DFT results

Calculations on Ba3HfZr2O9 [Cmmm, #65] with PBEsol yield an average volume per atom of 15 Å³/atom.
With PBE, we obtain for Ta3WSi8 [Immm] an average volume per atom of 14 Å³/atom.
With PET-OMAD-S (machine-learned potential), we obtain for LuAg2 [I4/mmm, #139] an average volume per atom of 20 Å³/atom.
Calculations on LaNiAsO [P4/nmm, #129] (at 4 GPa) with PET-OMat-S (machine-learned potential) yield an average volume per atom of 17 Å³/atom.
With rev-vdW-DF2, we obtain for SrMgI4 [R-3m, #166] an average volume per atom of 38 Å³/atom.
With optB88-vdW, we obtain for HfZr2CN2 [P3m1] an average volume per atom of 12 Å³/atom.
Calculations on monoclinic gallium(III) oxide with MACE-MPA-0 (machine-learned potential) yield an average volume per atom of 11 Å³/atom. Measurements on Ga2O3 (C2/m) find a volume of 10.44 Å³/atom (273 K, diffraction).
With MACE-MPA-0 (machine-learned potential), we obtain for Mo3WSi8 [Immm] an average volume per atom of 14 Å³/atom.
With PBEsol, we obtain for GeSi5 [P3m1, #156] an average volume per atom of 20 Å³/atom.
With PET-OMAD-S (machine-learned potential), we obtain for K4Sb3Br3 [Cm] an average volume per atom of 36 Å³/atom.
Calculations on Ta8CN7 [Pm] with r2SCAN yield an average volume per atom of 13 Å³/atom.
With PBEsol, we obtain for SrMnSb2 [I-4m2, #119] (at 8 GPa) an average volume per atom of 23 Å³/atom.
With PBEsol, we obtain for Zr5Al2C3 [R-3m, #166] (under biaxial strain of +0.5% in the (0001) plane) an average volume per atom of 16 Å³/atom.
Calculations on Si3P4 [P31c, #159] with PET-OMat-S (machine-learned potential) yield an average volume per atom of 21 Å³/atom.
Calculations on Al2B2N3P [P3m1, #156] with PBEsol yield an average volume per atom of 10 Å³/atom.
Calculations on AlB5P6 [Cm, #8] (uniaxially strained by +1.6% along [100]) with PBE yield an average volume per atom of 13 Å³/atom.